{"formula": "FeGe3V4", "sg": "I4/mcm, #140", "xc": "BEEF-vdW", "theoretical bandgap energy [eV]": 0.0}
{"formula": "GeMoTi", "sg": "Pnma, #62", "xc": "WC", "theoretical bandgap energy [eV]": 0.0}
{"formula": "WRuCu2Al6", "sg": "Amm2", "case": "(010) surface, 6.4 Å film", "xc": "DFT-HSE06", "theoretical bandgap energy [eV]": 0.0}
{"formula": "Br6Cs2HgPt(100) surface", "sg": "I4/mmm, #139", "case": "3.9 Å film", "xc": "DFT-r2SCAN", "theoretical bandgap energy [eV]": 1.5}
{"formula": "NaO2S(001) surface", "sg": "P2/c, #13", "case": "8.6 Å film", "xc": "DFT-HSE06", "theoretical bandgap energy [eV]": 0.0}
{"formula": "SbTe2Ti2", "sg": "R-3m, #166", "xc": "HSE06+D3(BJ)", "theoretical bandgap energy [eV]": 0.0}
{"formula": "Ni4Ru8Ti3V", "sg": "I4/mmm, #139", "xc": "DFT-r2SCAN", "theoretical bandgap energy [eV]": 0.0}
{"formula": "Al2IrRh(110) surface", "sg": "Fm-3m, #225", "case": "8.4 Å film", "xc": "DFT-r2SCAN", "theoretical bandgap energy [eV]": 0.0}
{"formula": "SrPtAuAl5", "sg": "Imm2", "xc": "MS0", "theoretical bandgap energy [eV]": 0.0}
{"formula": "Al3Hf3PdRh2(10-10) surface", "sg": "P-62m, #189", "case": "12.3 Å film", "xc": "DFT-HSE06", "theoretical bandgap energy [eV]": 0.0}
{"formula": "BrF2K3(100) surface", "sg": "Immm, #71", "case": "6.4 Å film", "xc": "DFT-HSE06", "theoretical bandgap energy [eV]": 4.2}
{"formula": "OTa(110) surface", "sg": "Pm-3m, #221", "case": "15.8 Å film", "xc": "DFT (LDA)", "theoretical bandgap energy [eV]": 0.0}
{"formula": "MgPb2SSe2(010) surface", "sg": "Imm2, #44", "case": "11.8 Å film", "xc": "HISS", "theoretical bandgap energy [eV]": 1.6}
{"formula": "NSnY2(10-10) surface", "sg": "P6_3/mmc, #194", "case": "15.1 Å film", "xc": "DFT-HSE06", "theoretical bandgap energy [eV]": 0.0}
{"formula": "Co3IrNb2(10-10) surface", "sg": "P6_3/mmc, #194", "case": "12.3 Å film", "xc": "DFT-HSE06", "theoretical bandgap energy [eV]": 0.0}
{"formula": "Sb2Sr2Te(101) surface", "sg": "I4/mmm, #139", "case": "12.5 Å film", "xc": "HISS", "theoretical bandgap energy [eV]": 0.5}
{"formula": "CdFrI3(110) surface", "sg": "C2/m, #12", "case": "17.4 Å film", "xc": "HISS+SOC", "theoretical bandgap energy [eV]": 4.0}
{"formula": "Co2Mo(001) surface", "sg": "Cmcm, #63", "case": "4.1 Å film", "xc": "PBEsol+DMFT", "theoretical bandgap energy [eV]": 0.0}
{"formula": "AlMn", "case": "(100)-cut slab, about 8 Å thick (on the ordered crystal's own axes), with In for the outermost Al", "xc": "DFT-r2SCAN", "theoretical bandgap energy [eV]": 0.0}
{"formula": "IrRhW2(100) surface", "sg": "I4/mmm, #139", "case": "3.9 Å film", "xc": "DFT-HSE06", "theoretical bandgap energy [eV]": 0.0}
{"formula": "GeSn4Te5", "sg": "I4, #79", "xc": "HSE12", "theoretical bandgap energy [eV]": 0.8}
{"formula": "AsBa3PS8", "sg": "P3m1, #156", "xc": "DFT (LDA)", "theoretical bandgap energy [eV]": 0.9}
{"formula": "CoNi5Pd2(001) surface", "sg": "Immm, #71", "case": "7.5 Å film", "xc": "PBEsol+DMFT", "theoretical bandgap energy [eV]": 0.0}
{"formula": "CuRhSi2Zr(100) surface", "sg": "I-4m2, #119", "case": "3.7 Å film", "xc": "PBEsol+DMFT", "theoretical bandgap energy [eV]": 0.0}
{"formula": "Cd3S3Te2Zn2(010) surface", "sg": "Cm, #8", "case": "8.3 Å film", "xc": "DFT-HSE06", "theoretical bandgap energy [eV]": 2.6}
{"formula": "Co2InY(001) surface", "sg": "Pmma, #51", "case": "14.1 Å film", "xc": "DFT-PBEsol", "theoretical bandgap energy [eV]": 0.0}
{"formula": "C2CsPtRb(11-20) surface", "sg": "P3m1, #156", "case": "8.2 Å film", "xc": "DFT-HSE06", "theoretical bandgap energy [eV]": 1.1}
{"formula": "Au3Rh2Y3", "case": "(10-10)-cut slab, about 12 Å thick (on the ordered crystal's own axes), with Pd for the outermost Rh", "xc": "HISS", "theoretical bandgap energy [eV]": 0.0}
{"formula": "Ag2GeS3", "sg": "P2_1/c, #14", "xc": "DFT-HSE06", "theoretical bandgap energy [eV]": 2.2, "experimental value": "Ag2GeS3 (Cmc21): band gap 1.98 eV (optical absorption edge)"}
{"formula": "NTaV2", "sg": "C2/m, #12", "xc": "HLE17", "theoretical bandgap energy [eV]": 0.0}
{"formula": "AlGa6InSe2Te6", "sg": "Cm, #8", "xc": "HSE06+D3(BJ)", "theoretical bandgap energy [eV]": 1.0}
{"formula": "HgMgTe3Zn(010) surface", "sg": "Cm, #8", "case": "8.9 Å film", "xc": "DFT-HSE06", "theoretical bandgap energy [eV]": 2.3}